{"formula": "half-Heusler VCoSb", "case": "++−− spin pattern", "xc": "MGGAC", "largest atomic spin magnetic moment [μ_B]": 1.590}
{"formula": "Ba2UMnS6", "sg": "Fm-3m", "case": "under uniaxial strain of +1% in the [110] direction", "xc": "HISS", "largest atomic spin magnetic moment [μ_B]": 4.148}
{"formula": "ErNiAs", "sg": "F-43m", "xc": "PBEsol+U", "largest atomic spin magnetic moment [μ_B]": 2.985}
{"formula": "MgFeSn", "sg": "P4/nmm", "case": "++−− spin pattern", "xc": "WC", "largest atomic spin magnetic moment [μ_B]": 2.145}
{"formula": "RbCrVCl6", "sg": "P-31c", "case": "ε_biax = +0.5% in the (0001) plane", "xc": "DFT-HSE06", "largest atomic spin magnetic moment [μ_B]": 3.004, "strain energy per atom [meV per atom]": 0.165, "mean in-plane stress (negative in compression) [GPa]": 0.250}
{"formula": "Sr2RuFeO6", "sg": "C2/m", "xc": "DFT-HSE06", "largest atomic spin magnetic moment [μ_B]": 4.053}
{"formula": "ScMnCl5", "sg": "C2/c", "case": "90° spin-spiral state", "xc": "DFT-PBEsol", "largest atomic spin magnetic moment [μ_B]": 4.080, "energy relative to the ferromagnetically initialized state [meV per Mn atom]": -2.325}
{"formula": "Li2InNiF8", "sg": "Cmmm", "case": "under 9 GPa pressure", "xc": "DFT-PBEsol", "largest atomic spin magnetic moment [μ_B]": 0.785}
{"formula": "Mn4HgO5", "sg": "I4/m", "case": "alternating spin-up and spin-down (001) planes", "xc": "DFT-HSE06", "largest atomic spin magnetic moment [μ_B]": 4.524}
{"formula": "Mn2CoInN", "sg": "P4/mmm", "xc": "DFT-HSE06", "largest atomic spin magnetic moment [μ_B]": 3.394}
{"formula": "Ce2Se2BrCl", "sg": "P-4m2", "case": "under uniaxial strain of +2% in the [001] direction", "xc": "DFT (LDA)", "largest atomic spin magnetic moment [μ_B]": 0.898}
{"formula": "Mo2VSe2Te4", "sg": "P3m1", "case": "+2% (0001) biaxial strain, out-of-plane dimension fixed", "xc": "revTPSS", "largest atomic spin magnetic moment [μ_B]": 1.179}
{"formula": "Ni2F5", "sg": "C2/c", "xc": "DFT-HSE06", "largest atomic spin magnetic moment [μ_B]": 1.472}
{"formula": "TiTaO4", "sg": "P21/c", "xc": "DFT-r2SCAN", "largest atomic spin magnetic moment [μ_B]": 0.796}
{"formula": "AgTlMnTe2", "sg": "F222", "case": "under 0.5 GPa pressure", "xc": "DFT-r2SCAN", "largest atomic spin magnetic moment [μ_B]": 4.265}
{"formula": "rutile VO2", "sg": "P42/mnm", "case": "moments alternating up-down-up-down", "xc": "WC", "remark": "doubtful: differences from other cells or methods may come from unequal k-meshes, smearings or other settings", "largest atomic spin magnetic moment [μ_B]": 0.035}
{"formula": "OsHBr2Cl4", "sg": "C2/m", "case": "-3% (100) biaxial strain, out-of-plane dimension fixed", "xc": "HSE06+D3", "largest atomic spin magnetic moment [μ_B]": 2.084, "strain energy per atom [meV per atom]": 4.419, "mean in-plane stress (negative in compression) [GPa]": -0.839}
{"formula": "Na2SrMnP2O8", "sg": "P-3m1", "xc": "DFT-HSE06", "largest atomic spin magnetic moment [μ_B]": 4.608}
{"formula": "MnRh2Ga", "sg": "Fm-3m", "case": "ferromagnetic alignment", "xc": "N12", "largest atomic spin magnetic moment [μ_B]": 3.304}
{"formula": "YMn3Al3GaO12", "sg": "R-3", "case": "120° spin structure", "xc": "AM05", "largest atomic spin magnetic moment [μ_B]": 3.134, "energy relative to the ferromagnetically initialized state [meV per Mn atom]": -28.80}
{"formula": "LaFeO3", "sg": "Imma", "case": "ε_biax = -0.8% in the (001) plane", "xc": "DFT-HSE06", "largest atomic spin magnetic moment [μ_B]": 4.183, "strain energy per atom [meV per atom]": 1.474, "mean in-plane stress (negative in compression) [GPa]": -2.476, "expt.": "unstrained LaFeO3 (Pnma): ordered moment = 4.6 μB (for Fe)"}
{"formula": "α-MoCl4", "case": "with the lattice vectors of NbCl4", "xc": "DFT-HSE06", "largest atomic spin magnetic moment [μ_B]": 0.856}
{"formula": "BaFeS2O8", "sg": "P-3m1", "case": "under uniaxial strain of -1.5% in the [0001] direction", "xc": "DFT-HSE06", "largest atomic spin magnetic moment [μ_B]": 3.647, "strain energy per atom [meV per atom]": 0.607, "stress along the uniaxial loading direction (positive for tension) [GPa]": -0.885}
{"formula": "wurtz-kesterite Ag2FeSiS4", "case": "ferromagnetic alignment", "xc": "DFT-HSE06", "largest atomic spin magnetic moment [μ_B]": 3.459}
{"formula": "LuCo", "sg": "Pm-3m", "xc": "DFT-r2SCAN", "largest atomic spin magnetic moment [μ_B]": 1.115, "ΔE (vs. Cmcm phase) [meV per atom]": -104.2}
{"formula": "BiVF6", "sg": "R-3", "xc": "LDA+U", "largest atomic spin magnetic moment [μ_B]": 1.845}
{"formula": "Pb2MnWO6", "sg": "C2/m", "xc": "DFT-r2SCAN", "largest atomic spin magnetic moment [μ_B]": 4.493}
{"formula": "La2MnZnAs2S2", "sg": "P-4m2", "case": "ε_biax = +0.5% in the (100) plane", "xc": "HSEsol", "largest atomic spin magnetic moment [μ_B]": 4.232}
{"formula": "In2MnZnF6", "sg": "Fm-3m", "case": "under uniaxial strain of -3% in the [110] direction", "xc": "PBEsol+U", "largest atomic spin magnetic moment [μ_B]": 4.229, "strain energy per atom [meV per atom]": 2.672, "stress along the uniaxial loading direction (positive for tension) [GPa]": -1.923}
{"formula": "Cu4O3", "sg": "I41/amd", "case": "-2.4% (110) biaxial strain, out-of-plane dimension fixed", "xc": "DFT-HSE06", "largest atomic spin magnetic moment [μ_B]": 0.722, "expt.": "unstrained Cu4O3 (I41/amd): ordered moment = 0.46 μB (single crystal, for Cu, single-crystal neutron diffraction)"}
{"formula": "L12 MnPt3", "sg": "Pm-3m", "case": "spins parallel", "xc": "DFT-PBEsol", "largest atomic spin magnetic moment [μ_B]": 3.692, "D(E) averaged from about 0.4 eV below to about 0.4 eV above E_F [states/eV per atom]": 0.835, "electron spin polarization in an energy window around E_F [%]": 37.19, "expt.": "MnPt3 (Pm-3m): ordered moment = 3.6 μB (for Mn, 77 K, neutron diffraction with magnetization)"}
{"formula": "Cu3Co5O8", "sg": "C2/m", "xc": "PBE+U", "largest atomic spin magnetic moment [μ_B]": 2.670}